First-principles data

formula; space group; system; theory; remark; result; experiment
In2Al2P2SbAs; Pm, monoclinic; -; DFT (PBE); -; InAlPAs–InAlPSb mixing energy (R3m endmembers as reference) 7.769 meV per atom; -
(010)-oriented marcasite-type FeSe2 surface; Pnnm, orthorhombic; thickness t = 14.5 Å; DFT (PBEsol); doubtful: the gap is so narrow that the bands may be crossed or inverted; computed band gap 0.07 eV; bulk FeSe2 (Pnnm): band gap = 0.9 eV
(110)-oriented zinc-blende GaN surface; -; thickness t = 8.1 Å; DFT (PBEsol); -; E_vac − E_VBM 5.80 eV; "GaN (P63mc): ionisation energy = 7.5 eV (p-type; sum of electron affinity and band gap)"
(110)-oriented LiAg2Cd surface; Fm-3m, cubic; thickness t = 4.7 Å; DFT (PBE); -; surface energy γ 0.64 J m-2; -
(111)-oriented fcc Pd surface; -; thickness t = 4.5 Å; DFT (PBEsol); -; surface energy γ 1.70 J m-2; Pd (fcc, Fm-3m): mean surface energy = 2.1 J/m²
(110)-oriented zinc-blende CdTe surface; F-43m, cubic; thickness t = 6.9 Å; DFT (PBE); -; electron affinity 3.59 eV; CdTe (zinc blende, F-43m): electron affinity = 4.28 eV (300 K)
ordered AlP0.8As0.2; I-4, tetragonal; As-site Te, on 1 of 4 sublattice sites; DFT (PBE); -; "cell length a 8.792 Å; unit-cell edge length c 5.572 Å; mean distance between the dopant and its 4 nearest neighbours 2.697 Å; atomic volume change ΔΩ/Ω0 0.816 %"; -
YScGa4N6; Cm, monoclinic; -; DFT (PBE); -; formation enthalpy -0.81 eV per atom; -
Y2TaNbO8; C2, monoclinic; neutral vacant Nb site, simulation box of 48 atoms; DFT (PBE); -; "net magnetic moment of the simulation cell (spin only) 5 μ_B; highest spin moment of any atom 1.194 μ_B"; -
SbI3; -; ultrathin sheet; WC; -; electron affinity 4.09 eV; -
(11-20)-oriented Pb4SnTe5 surface; R-3m, rhombohedral; thickness t = 9.1 Å; hybrid DFT (HSE06); -; computed band gap 1.25 eV; Pb0.8Sn0.2Te (alloy, Fm-3m): band gap = 0.21 eV (300 K, p-type, electrolyte contact, near-surface region, capacitance-voltage extrapolation)
(110)-oriented ordered In0.5Al0.5N surface; I-42d, tetragonal; thickness t = 8.3 Å; rev-vdW-DF2; -; E_vac − E_VBM 5.43 eV; -
(001)-oriented scheelite-type CaZnF4 surface; -; thickness t = 11.0 Å; DFT (PBEsol); -; computed lowest direct band-gap energy E_dir 5.019 eV; -
SnO2; P6_3mc, hexagonal; ultrathin sheet, 2L; PET-MAD-S 1.6+D3(BJ) (machine-learned potential); -; cleaving energy 0.35 J m-2; -
Ti2HfCN2; Imm2, orthorhombic; Ti-site Mn (site 2 of 2), on 1 of 10 sublattice sites; DFT (PBEsol); -; "cell length a 3.085 Å; unit-cell parameter b 4.311 Å; unit-cell edge length c 9.267 Å; mean distance between the dopant and its 6 nearest neighbours 2.172 Å; atomic volume change ΔΩ/Ω0 -0.247 %"; -
WRuO4; -; (010) film, about 14 Å thick ({110} on the underlying tetragonal axes), with S for the outermost O; DFT (PBEsol); -; "mean nearest-neighbour distance 1.980 Å; thickness between the outermost atoms 14.22 Å; nearest-neighbour distance from a substitution site to the rest of the slab 2.383 Å"; -
ilmenite-type NaNbO3; -; -; HSE06@PBE; -; computed band gap 6.06 eV; NaNbO3 (Pbcm): band gap = 3.4 eV (photoconductivity)
SrCu5; P6/mmm, hexagonal; (0001) biaxial strain, ε∥ = +3%; DFT (r2SCAN); -; DOS within ~0.4 eV of EF 0.386 states/eV per atom; -
Al3Sb2P; I-4m2; (100) surface, 10.6 Å film; DFT (PBE); -; E_vac − E_VBM 4.81 eV; -
MgInAlO4; R3m, rhombohedral; neutral In antisite on the Mg site, 28-atom cell, chemical potentials of the pure elements; PET-OMat-S (machine-learned potential); -; E_form 4.24 eV; -
half-Heusler ScPdSb; F-43m; (110) surface, 6.7 Å film; DFT (r2SCAN); -; work function Φ 3.97 eV; -
GeO2; -; (101)-oriented slab, ca. 7 Å thick; DFT (PBE); -; E_vac − E_VBM 7.29 eV; -
(11-20)-oriented TiMoN surface; P3m1, trigonal; thickness t = 4.5 Å; DFT (PBEsol); -; computed band gap 0.00 eV; -
Li3Ag; Fm-3m, cubic; neutral interstitial H atom, 32-atom simulation cell, Ag-rich chemical potentials; optB86b-vdW; doubtful: it includes the strain energy of another functional's geometry; E_form -0.24 eV; -
LiCo2O4; P2/m, monoclinic; -; DFT (PBE); -; "cell length a 4.864 Å; unit-cell parameter b 2.830 Å; unit-cell edge length c 5.139 Å; ∠(a, c) of the conventional cell 109.6 degrees"; a = 4.865, b = 2.809, c = 5.063 Å (powder, diffraction, on the paper's own axes)
GeSi2N4; P2_1/m, monoclinic; -; rev-vdW-DF2; doubtful: it includes the strain energy of another functional's geometry; formation enthalpy -0.79 eV per atom; -
hcp Ru; P6_3/mmc, hexagonal; neutral interstitial H atom, simulation box of 36 atoms; DFT (PBE); -; largest displacement of a host atom 0.037 Å; -
InGaAlSb2As; Pm, monoclinic; -; DFT (r2SCAN); -; "cell length a 7.526 Å; unit-cell parameter b 4.330 Å; unit-cell edge length c 10.63 Å"; -
CrVS4; P-6m2, hexagonal; neutral vacant S site (next to 3 V), simulation box of 24 atoms; PBE+D3(BJ); -; "DOS within ~0.4 eV of EF 0.284 states/eV per atom; highest spin moment of any atom 0.002 μ_B"; -
Pt2SeSTe2; -; ultrathin sheet; GLLB-SC; -; harmonic average of the effective mass of holes over crystal directions 0.862 m0; -
TaNbO5; Pmn21; (100) surface, 9.6 Å film; PBE+rVV10L; doubtful: it includes the strain energy of another functional's geometry; surface energy γ 0.85 J m-2; -
lonsdaleite (C); P6_3/mmc, hexagonal; (0001) surface plane, H-capped slab of thickness 12.5 Å; PET-OMat-S (machine-learned potential); -; surface energy referenced to the bulk and molecular H2 -1.127 J m-2; -